CsMgInBi2 (I-4m2)
functional: r2SCAN+rVV10
volume: 36 Å³ per atom

MnRh3Si2 (P21/m)
functional: DFT (r2SCAN)
volume: 14 Å³ per atom

Al(OH)F2 (C2)
functional: DFT (r2SCAN)
volume: 9 Å³ per atom

Co4Fe (Pnma)
functional: DFT (PBE)
volume: 11 Å³ per atom

KMn2P2 (P-3m1)
functional: DFT (r2SCAN)
volume: 22 Å³ per atom

CdCsLaTe3 (Cmcm)
functional: r2SCAN+rVV10
volume: 39 Å³ per atom
experiment: volume 39.28 Å³/atom (293 K, diffraction)

BaMoF5 (C2/c)
functional: DFT (PBEsol)
volume: 19 Å³ per atom

copper disulfide (Pnnm)
functional: DFT (r2SCAN)
volume: 16 Å³ per atom
experiment: CuS2 (P21): volume 15.50 Å³/atom (293 K, diffraction)

RbNa2ScF6 (R3c)
functional: DFT (r2SCAN)
volume: 15 Å³ per atom

Al5Ce4Ni15 (P2/m)
functional: DFT (r2SCAN)
volume: 14 Å³ per atom

barium indium tantalate (P4/mmm)
functional: r2SCAN+rVV10
volume: 14 Å³ per atom

CoO(OH) (R3m)
functional: DFT (r2SCAN)
volume: 8 Å³ per atom
experiment: CoO(OH) (P63/mmc): volume 7.77 Å³/atom (diffraction)

CuSe3ThTl (Cmcm)
functional: DFT (PBE)
volume: 28 Å³ per atom
experiment: volume 26.79 Å³/atom (100 K, diffraction)

MgF2·3H2O (C2/m)
functional: r2SCAN+D3
volume: 8 Å³ per atom

N5Nb2V (Cmcm)
functional: DFT (r2SCAN)
volume: 12 Å³ per atom

As2BaCd2 (I4/mmm), spin-restricted
functional: r2SCAN+rVV10
volume: 26 Å³ per atom

chalcopyrite cadmium tin phosphide
functional: r2SCANh
volume: 25 Å³ per atom

V6GeSe (Pm-3)
functional: DFT (PBE)
volume: 13 Å³ per atom

Cl3Cu2 (Imm2)
functional: r2SCAN+rVV10
volume: 21 Å³ per atom

Lu2Se3 (C2/m)
functional: r2SCAN+rVV10
volume: 25 Å³ per atom

PdRb2Te2 (Immm)
functional: DFT (PBE)
volume: 37 Å³ per atom

smithsonite (zinc carbonate) (R-3c)
functional: DFT (PBE)
volume: 10 Å³ per atom
experiment: volume 9.39 Å³/atom (diffraction)

TaTe4Tl3 (I-43m)
functional: DFT (r2SCAN)
volume: 37 Å³ per atom

Ba2O7Se2 (Pm)
functional: r2SCANh
volume: 17 Å³ per atom